Within PBEsol, ordered Hf₀.₅Ti₀.₅Te₂(110) surface (space group Imma) (slab thickness = 5.5 Å) is found to have a VBM depth below vacuum of 4.96 eV.
Within r2SCAN, Hf7TiMo2Ir6 (space group C2) is found to have a near-Fermi-level density of states (DOS, window half-width ≈ 0.4 eV) of 0.412 states/eV per atom and a ΔH_mix relative to Ti₄MoIr₃ (I4/mmm) and Hf₄MoIr₃ (I4/mmm) of 11.04 meV per atom.
TiNiAs(100) surface (space group Pnma) (slab thickness = 12.3 Å) was studied in PBEsol, where its near-Fermi-level density of states (DOS, window half-width ≈ 0.2 eV) equals 0.757 states/eV per atom.
A neutral C interstitial in CaCO3 (space group P-1) (30-atom cell) was studied in WC, where its calculated largest spacing between adjacent energy levels near the Fermi level equals 1.800 eV and its calculated E_gap (HOMO-LUMO) equals 1.800 eV.
Within HSE06+BSE, ordered In₀.₅Al₀.₅S(110) surface (space group C2/m) (slab thickness = 5.1 Å) is found to have a ground-state direct-exciton binding energy of 1.420 eV and an E_X (lowest bright state) of 2.372 eV.
Within WC, Y₃Rh₂PdIn₃(10-10) surface (space group P-62m) (slab thickness = 6.5 Å) is found to have a near-Fermi-level density of states (DOS, window half-width ≈ 0.2 eV) of 0.680 states/eV per atom.
Within LAK, ordered CsCdBr₂.₅Cl₀.₅ (space group I4/mmm) is found to have a CBM effective mass of 0.22 m_e.
HfFeGa₅ (space group P4/mmm) was studied in PET-OMat-S (machine-learned potential), where its volume per atom equals 16.2 Å3/atom.
Within PBEsol, a neutral vacancy on the magnesium sublattice in Sr₃MgP (space group Pm-3m) (supercell of 40 atoms) is found to have a near-Fermi-level density of states (DOS, window half-width ≈ 0.4 eV) of 0.900 states/eV per atom.
Within HSE06+D3(BJ), Cd substituting for Ti in 1T-TiS2 (space group P-3m1) (1 in 9) is found to have a calculated largest spacing between adjacent energy levels near the Fermi level of 0.337 eV and a calculated E_gap (HOMO-LUMO) of 0.000 eV. Measurements on TiS2 (P-3m1) find a band gap of 0.3 eV (give or take 0.1, an indirect gap, at an unstated temperature, by angle-resolved photoemission, on a nearly stoichiometric sample).
Aluminum on the copper site (next to 4 Cu and 8 Rh) in Rh₄Cu₅ (space group I4/mmm) (on 1 of 15 sublattice sites) was studied in r2SCAN, where its near-Fermi-level density of states (DOS, window half-width ≈ 0.4 eV) equals 1.017 states/eV per atom.
Within vdW-DF3-opt1, a neutral vacancy on the zinc sublattice in LaAg₂Zn (space group R-3m) (relative to the pure elements, supercell of 32 atoms) (remark: doubtful: it includes the strain energy of another functional's geometry) is found to have an E_form of 1.14 eV.
Within HSE06, AgZnGaS₃ (space group P1) is found to have a photon energy at which the absorption coefficient reaches 10 μm⁻¹ of 3.805 eV, a reflectivity R(λ = 589 nm) of 19.21 %, a RI at 589 nm of 2.561, an optical extinction coefficient at a wavelength of 589 nm of 0.019, a RI at 193 nm of 2.705 and an optical extinction coefficient at a wavelength of 193 nm of 1.382.
The (10-10) surface of Y3PtPd2In3 (space group P-62m) (19.7 Å film) was studied in r2SCAN+SOC (remark: doubtful), where its near-Fermi-level density of states (DOS, window half-width ≈ 0.2 eV) equals 0.686 states/eV per atom.
CsIF(110) surface (space group I4/mmm) (slab thickness = 6.2 Å) was studied in PBEsol+D3, where its VBM depth below vacuum equals 4.99 eV.
Within r2SCAN, a (010) slab of Y₃FeAg (thickness ≈ 8 Å, indices referred to the ordered cell, Au substituted for the outermost Ag) is found to have a near-Fermi-level density of states (DOS, window half-width ≈ 0.2 eV) of 0.883 states/eV per atom, a spin polarization near E_F of -10.12 % and a largest atomic spin magnetic moment of 2.457 μB.
The (11-20) surface of FeIr2 (space group P-3m1) (4.0 Å film) was studied in PBEsol, where its calculated electronic band gap equals 0.00 eV.
ordered ScTa₀.₅Nb₀.₅Ge(001) surface (space group P-4m2) (slab thickness = 22.1 Å) was studied in vdW-DF-C09, where its calculated electronic band gap equals 0.00 eV.
A neutral vacancy on the bismuth sublattice in K₄Ag₂SbBi (space group Amm2) (relative to the pure elements, supercell of 32 atoms) was studied in PBEsol (remark: doubtful), where its E_form equals 2.45 eV.
MnSe (manganese monoselenide) (space group I-4m2) was studied in AM05, where its calculated largest spacing between adjacent energy levels near the Fermi level equals 1.317 eV and its calculated E_gap (HOMO-LUMO) equals 1.317 eV. When MnSe (NaCl type, Fm-3m) is measured, the band gap is 2.5 eV.
Within r2SCAN+D3(BJ), cadmium on the silver site in Ag₃VTe₄ (space group P-43m) (on 1 of 12 sublattice sites) is found to have a total spin moment m_s of the cell of 1 μB and a largest atomic spin magnetic moment of 1.085 μB.
Within r2SCAN, CaRhSb₂ (space group P4/nmm) is found to have a lattice parameter along the a axis of 4.362 Å, a lattice constant c of 10.18 Å, a calculated density of 6.629 g/cm^3, an average nearest-neighbor distance of 2.902 Å and a minimum nearest-neighbour distance of 2.618 Å.
Within EV93, TlCuBiCl₆ (space group C2) is found to have a largest atomic spin magnetic moment of 0.535 μB.
Within r2SCAN, a neutral vacancy on the aluminum sublattice (4-fold site) in Sr₂Pt₄CuAl₃ (space group P-4m2) (relative to the pure elements, supercell of 30 atoms) is found to have an E_form of 1.86 eV.
Neutral hydrogen at an interstitial site in Hf₂ZrPd₉ (space group P4/mmm) (supercell of 24 atoms) was studied in optB86b-vdW (remark: doubtful: the average over energy may be far from the value at the Fermi level itself, and can even change the other way), where its near-Fermi-level density of states (DOS, window half-width ≈ 0.4 eV) equals 0.324 states/eV per atom.
CaLa₂CSn (space group P4/mmm) was studied in MS-PBEl, where its near-Fermi-level density of states (DOS, window half-width ≈ 0.4 eV) equals 0.302 states/eV per atom.
Within r2SCAN, BiSbIn₆S₁₂ (space group Pm) is found to have a calculated density of 4.858 g/cm^3, an average nearest-neighbor distance of 2.529 Å, a lattice parameter along the a axis of 10.79 Å, a lattice constant b of 3.885 Å, a lattice constant c of 12.63 Å and an angle between the a and c axes of the conventional cell of 114.9 deg.
Within r2SCAN, Mn₂FePdNi₈ (space group Amm2) is found to have a lattice parameter along the a axis of 3.551 Å, a lattice constant b of 5.084 Å and a lattice constant c of 15.28 Å.
Within LDA, the (110) surface of MnFe2Ge (space group F-43m) (4.0 Å film) is found to have a net magnetic moment μ of 1.87 μB per atom.
Within r2SCAN, the (010) surface of V₃S₄ (trivanadium tetrasulfide) (space group C2/m) (slab thickness = 7.9 Å) (remark: not the ground state; doubtful) is found to have a net magnetic moment μ of 0.66 μB per atom.
Ba2La2CoTe2O12 (space group R-3) was studied in r2SCAN+rVV10, where its largest atomic spin magnetic moment equals 2.635 μB. Measurements on it find an ordered moment of 0.63 μB (for Co, 1.6 K, powder neutron diffraction).
Within r2SCAN, Rb₂PdPtO₄(010) surface (space group Amm2) (slab thickness = 12.1 Å) is found to have a surface energy per unit area of 0.21 J m-2.